{"compound": "Ga2Mn2Y2C", "space_group": "#12", "method": "r2SCAN", "magnetic moment [μB per atom]": 0.91}
{"compound": "MoCu2B4", "space_group": "Immm", "system": "+2.25% uniaxial strain along [010]", "method": "PET-OMat-S (machine-learned potential)", "elastic strain energy [meV/atom]": 3.352, "uniaxial stress (tension positive) [GPa]": 5.353}
{"compound": "Sn4TeS7", "space_group": "#156", "system": "+3% biaxial strain in the (0001) plane", "method": "rVV10", "mean atomic volume [Å3/atom]": 25.5}
{"compound": "CMn2", "space_group": "#164", "method": "SevenNet-0 (machine-learned potential)", "mean atomic volume [Å3/atom]": 10.3}
{"compound": "wolframite-type indium orthotantalate", "method": "PBEsol", "low-frequency dielectric constant": 17.6}
{"compound": "Au3La3Sb2AsH3", "space_group": "#146", "method": "PBEsol", "mean atomic volume [Å3/atom]": 19.4}
{"compound": "Ga3NiCo2", "space_group": "#123", "method": "PBEsol", "formation energy from the elements [eV per atom]": -0.35}
{"compound": "Rh4Ti4AsP3", "space_group": "#215", "method": "HSE06", "mean atomic volume [Å3/atom]": 15.7}
{"compound": "Ga4RhLa2Ge2", "space_group": "#139", "method": "PBEsol+DMFT", "largest paramagnetic-state d-shell local moment at long times [Bohr magnetons]": 0.053, "highest instantaneous on-site magnetic moment of the d electrons [Bohr magnetons]": 1.161, "ratio of the quasiparticle effective mass to the band mass": 1.008}
{"compound": "Hf2Ti2IrCu", "space_group": "P4/mmm", "method": "LDA", "electronic DOS in a window of about ±0.2 eV centered on the Fermi energy [states/eV per atom]": 0.494}
{"compound": "carbon bisulfide (CS2)", "space_group": "#136", "method": "HSE06+D3", "computed Eg^dir [eV]": 4.067, "elastic stiffness constant C11 [GPa]": 2.11, "elastic stiffness constant C12 [GPa]": 2.36, "elastic stiffness constant C13 [GPa]": 2.61, "elastic stiffness constant C33 [GPa]": 4.59, "elastic stiffness constant C44 [GPa]": 1.13}
{"compound": "ZnRh5Ni4", "space_group": "#123", "method": "LDA", "remark": "doubtful: it includes the strain energy of another functional's geometry", "formation energy from the elements [eV per atom]": 0.07}
{"compound": "Cr3Te4", "space_group": "#148", "system": "on the lattice of Mo3Te4", "method": "r2SCAN", "bulk modulus K [GPa]": 11, "experimental value": "Cr3Te4 (C2/m): bulk modulus 43 GPa (powder, synchrotron XRD in diamond anvil cell to 30 GPa)"}
{"compound": "A15 elemental iron", "space_group": "#223", "method": "r2SCAN", "bulk modulus K [GPa]": 166, "experimental value": "Fe (α, Im-3m): bulk modulus 170 GPa"}
{"compound": "In2Ga3As5", "space_group": "Imm2", "system": "+1% biaxial strain in the (001) plane", "method": "GW (G0W0@HSE06)", "computed Eg^dir [eV]": 0.909, "experimental value": "Ga0.6In0.4As (alloy, F-43m): band gap 0.9 eV (polycrystal, direct, n-type, extrapolated to 0 K, optical absorption)"}
{"compound": "C6H14N2O10", "space_group": "#2", "method": "DD-RSH-CAM+SOC", "computed Eg^dir [eV]": 7.644}